Computed values

LuSb3O9 [Cc, no. 9] | r2SCAN+rVV10 | density 6.72 g cm⁻³ | decomposition energy ΔE_d (compound minus competing phases) 213 meV atom⁻¹ | crystal binding energy relative to isolated atoms 4.76 eV/atom
Er2Cu(SO4)2(SeO3)2 [P-1] | r2SCAN+U | density 5.12 g cm⁻³ | decomposition energy ΔE_d (compound minus competing phases) -13 meV atom⁻¹
Cu2Al2Te3S [C2], (110) surface | r2SCAN meta-GGA | specific surface energy 0.4 J m⁻²
ordered Hg0.25Zn0.75Te [Pmn21, no. 31], (120) surface | r2SCAN meta-GGA | specific surface energy 0.2 J m⁻²
Ti6O2N [P-31m] | r2SCAN meta-GGA | shear modulus 102 GPa | E 263 GPa
MgBeTe2 [I-42d, no. 122], (114) surface | r2SCAN+rVV10 | specific surface energy 0.7 J m⁻²
La2NiCoO6 [P21/c, no. 14] | r2SCAN+U | formation energy from the elements -2.5 eV/atom
ZrSeS [P21/m, no. 11] | r2SCAN+rVV10 | density 4.59 g cm⁻³ | decomposition energy ΔE_d (compound minus competing phases) 2 meV atom⁻¹ | crystal binding energy relative to isolated atoms 5.60 eV/atom
Mn2Fe3Cr(PO4)6 [P1, no. 1], (-111) surface | r2SCAN meta-GGA (remark: may be polar) | specific surface energy 1.1 J m⁻²
Ag2BeSnTe4 [I-4] | r2SCAN+rVV10 | density 5.95 g cm⁻³ | decomposition energy ΔE_d (compound minus competing phases) 23 meV atom⁻¹ | crystal binding energy relative to isolated atoms 3.18 eV/atom
Cs2TeO4 [Pnma, no. 62] | r2SCAN meta-GGA | density 4.54 g cm⁻³ | decomposition energy ΔE_d (compound minus competing phases) -114 meV atom⁻¹ | crystal binding energy relative to isolated atoms 3.67 eV/atom
NdMg2FeO6 [Pc, no. 7], (11-3) surface | r2SCAN meta-GGA (remark: may be polar) | specific surface energy 1.4 J m⁻²
MnCrF5 [C2/c, no. 15] | r2SCAN+U | volume per atom 13 Å³/atom; vs experiment: volume = 13.26 Å³/atom (diffraction)
K4ZnAs2 [R-3m, no. 166] | HSE06 hybrid DFT | computed bandgap 1.4 eV
Tl2Sr(CO3)2 [R-3m, no. 166] | HSE06 hybrid DFT | computed direct band gap 4.92 eV
SrPbTi2O6 [Amm2, no. 38] | r2SCAN meta-GGA | magnetic moment per atom 0.0 μB/atom
KFeAlH6 [P312, no. 149] | the RPA on formation and cohesion (on r2SCAN's orbitals) | random-phase-approximation (RPA) formation energy -0.19 eV/atom
LiCaSb [Pnma], (001) surface | r2SCAN+rVV10 | specific surface energy 0.8 J m⁻²
Mn6AlGe [C2/m, no. 12], double counting: fixed, bands: r2scan, kelvin: 600 | r2SCAN+DMFT at 600 K with a fixed double counting | magnetic-ion share of the DMFT DOS at the gap edge where that share is smaller (0 if gapless or if a wide band sets the gap) 0.00 % | DMFT lasting moment m averaged over the Mn sites 2.66 Bohr magnetons
Mn4Fe2Ga3 [P-3m1, no. 164] | r2SCAN meta-GGA | largest atom-resolved magnetic moment 3.48 Bohr magnetons | saturation magnetic polarisation J_s 1.80 T | absolute spin polarisation at the Fermi level 35 % | E(lowest non-FM order) − E(FM) 19.7 meV per magnetic atom
Na6Ag7 [R-3m, no. 166] | r2SCAN, at 300 K with vibrations | equilibrium volume at room temperature (r2SCAN + phonons) 22.52 Å³/atom
Ba5Sb3H [I4/mcm] | r2SCAN meta-GGA | formation energy from the elements -1.2 eV/atom
Nd2LuOs2 [Immm, no. 71] | r2SCAN meta-GGA (remark: 4f levels left out) | computed bandgap 0.0 eV
MgTi2Ir3 [P4/mmm, no. 123] | r2SCAN meta-GGA | magnetic moment per atom 0.0 μB/atom
Mn13Ge2 [P-1, no. 2] | r2SCAN meta-GGA | largest atom-resolved magnetic moment 3.78 Bohr magnetons | saturation magnetic polarisation J_s 0.00 T | absolute spin polarisation at the Fermi level 0.00 % | E(lowest non-FM order) − E(FM) -148 meV per magnetic atom
Ta3Al2Si4 [C2, no. 5], (001) surface | r2SCAN meta-GGA | specific surface energy 2.2 J m⁻²
InAl2N3 [Cmc21, no. 36], (130) surface | r2SCAN meta-GGA | specific surface energy 1.9 J m⁻²
HfTi5N5 [C2/m, no. 12], (201) surface | r2SCAN meta-GGA | specific surface energy 2.1 J m⁻²
Ce4Mn4O11 [Pm, no. 6] | r2SCAN+U | shear modulus 57 GPa | E 149 GPa
LiMgAlF6 [P321, no. 150] | r2SCAN+rVV10 | density 3.23 g cm⁻³ | decomposition energy ΔE_d (compound minus competing phases) -15 meV atom⁻¹ | crystal binding energy relative to isolated atoms 5.15 eV/atom
Zr5Sn3 [P63/mcm, no. 193], (10-10) surface | r2SCAN meta-GGA | work function φ 4.3 eV
Lu6WO12 [R-3, no. 148], (0001) surface | r2SCAN meta-GGA | specific surface energy 0.9 J m⁻²